| crystal | space group | system | functional | result | measured |
|---|---|---|---|---|---|
| tetragonal AlB2P2As | I-4m2, #119 | ε_[001] = +0.5%, uniaxial | PET-OMAD-S (machine-learned potential) | mean lattice thermal conductivity at 300 K 107.2 W/(m K); lattice thermal conductivity across the c axis at 300 K 128.1 W/(m K); mean lattice thermal conductivity at 300 K with a single isotope of each element 109.3 W/(m K) | - |
| FeB-type LaSi | Pnma, #62 | - | PET-OMAD-S (machine-learned potential) | volume 24.8 Å³ per atom | volume 25.16 Å³/atom (diffraction) |
| hexagonal GaAuO2 | P63/mmc, #194 | - | PET-OMAD-S (machine-learned potential) | elastic constant C44 34.00 GPa; Poisson's ratio (Hill average) 0.337; longitudinal speed of sound in a polycrystal 4.890 km/s; transverse speed of sound in a polycrystal 2.428 km/s; elastic Debye temperature 354.8 K | - |
| rhombohedral BaSiF6 | R-3m, #166 | - | PBEsol | elastic constant C33 133.4 GPa; elastic constant C44 19.59 GPa; Poisson's ratio (Hill average) 0.303; longitudinal speed of sound in a polycrystal 4.670 km/s; elastic Debye temperature 351.9 K | - |
| D022 Al3Hf | I4/mmm, #139 | - | PBE | volume 17.3 Å³ per atom | - |
| fcc Cu | - | +1.5% biaxial strain parallel to (001) | PBE | density of states within about 0.2 eV of the Fermi level 0.305 states/eV per atom; mean Fermi velocity 10.89 10⁵ m/s; Drude plasma energy (mean over directions) 8.906 eV; Drude plasma energy (in the basal plane) 8.916 eV; Drude plasma energy (along c) 8.886 eV; resistivity times mean free path, ρλ (mean over directions) 6.822 10⁻¹⁶ Ω m² | unstrained Cu (Fm-3m): plasma energy 9.3 eV (optical constants), plasma energy 9 eV (approximate, Drude plasma energy), plasma energy 8.7 eV (Drude fit with constant interband permittivity) |
| zinc-blende ZnS | - | under uniaxial strain of +1.5% in the [111] direction, other dimensions fixed | GLLB-SC | calculated smallest direct gap 3.636 eV | unstrained ZnS (F-43m): band gap 3.7 eV (295 K, optical transmission) |
| YB6 | Pm-3m | +4.5% biaxial strain in the (001) plane, other dimensions held | PBE | calculated band gap 0.00 eV | - |